{"compound": "ZnCoSc", "space_group": "P31m", "method": "DFT (PBEsol)", "unit-cell edge length a [Å]": 6.568, "unit cell dimension c [Å]": 3.557}
{"compound": "Au3Sr7", "space_group": "P6_3mc", "method": "r2SCAN meta-GGA", "unit-cell edge length a [Å]": 11.09, "unit cell dimension c [Å]": 7.237, "expt.": "a = 11.07, c = 7.161 Å (diffraction)"}
{"compound": "D019 Co3W", "space_group": "P6_3/mmc", "system": "Al substituting for Co, 1 in 18", "method": "r2SCAN meta-GGA", "unit-cell edge length a [Å]": 5.081, "unit cell dimension c [Å]": 4.130, "average bond length at the dopant site (12 nearest neighbors) [Å]": 2.566, "lattice volume change on a per-atom basis [%]": 1.218}
{"compound": "Rh4PdAl5", "space_group": "P4/mmm", "method": "r2SCAN meta-GGA", "unit-cell edge length a [Å]": 2.952, "unit cell dimension c [Å]": 15.41, "mass density [g/cm^3]": 8.074, "mean nearest-neighbour (NN) spacing [Å]": 2.585, "shortest interatomic distance [Å]": 2.571}
{"compound": "In3TiMg2S8", "space_group": "R-3m", "system": "Al substituting for Mg, 1 in 4", "method": "DFT (PBEsol)", "unit-cell edge length a [Å]": 7.511, "unit cell dimension c [Å]": 18.36, "average bond length at the dopant site (4 nearest neighbors) [Å]": 2.327, "lattice volume change on a per-atom basis [%]": -1.115}
{"compound": "MoZr4Ge3", "space_group": "I4/mcm", "method": "r2SCAN meta-GGA", "unit-cell edge length a [Å]": 10.55, "unit cell dimension c [Å]": 5.308, "mass density [g/cm^3]": 7.625, "mean nearest-neighbour (NN) spacing [Å]": 2.732, "average distance between Mo and its 6 nearest neighbours [Å]": 2.662}
{"compound": "RhAgF4", "space_group": "P2_1/c", "system": "Co substituting for Rh, 1 in 4", "method": "r2SCAN meta-GGA", "unit-cell edge length a [Å]": 5.914, "b lattice parameter [Å]": 5.017, "unit cell dimension c [Å]": 5.283, "average bond length at the dopant site (6 nearest neighbors) [Å]": 1.960, "lattice volume change on a per-atom basis [%]": -1.094}
{"compound": "Ga2In5AsSb6", "space_group": "Cm", "system": "Ge substituting for Ga (next to 1 As and 3 Sb), 1 in 6", "method": "r2SCAN meta-GGA", "unit-cell edge length a [Å]": 7.840, "b lattice parameter [Å]": 4.528, "unit cell dimension c [Å]": 25.86, "average bond length at the dopant site (4 nearest neighbors) [Å]": 2.701, "lattice volume change on a per-atom basis [%]": 0.541}
{"compound": "Ni2Ru2Mo", "space_group": "I4mm", "method": "r2SCAN meta-GGA", "unit-cell edge length a [Å]": 2.629, "unit cell dimension c [Å]": 18.44}
{"compound": "Al2Pd5Pu", "space_group": "C2/m", "method": "DFT (PBEsol)", "unit-cell edge length a [Å]": 5.814, "b lattice parameter [Å]": 5.815, "unit cell dimension c [Å]": 7.961}
{"compound": "BiLi2RbCl6", "space_group": "R-3", "system": "Si substituting for Bi, 1 in 4", "method": "HSE06 hybrid DFT", "unit-cell edge length a [Å]": 6.586, "unit cell dimension c [Å]": 23.68, "average bond length at the dopant site (6 nearest neighbors) [Å]": 2.397, "lattice volume change on a per-atom basis [%]": -2.786}
{"compound": "BaAl4O7", "space_group": "Pmn21", "system": "Ga substituting for Al (site 2 of 2), 6.25% Ga", "method": "r2SCAN meta-GGA", "unit-cell edge length a [Å]": 12.85, "b lattice parameter [Å]": 5.151, "unit cell dimension c [Å]": 4.910, "average bond length at the dopant site (4 nearest neighbors) [Å]": 1.847, "lattice volume change on a per-atom basis [%]": 0.465}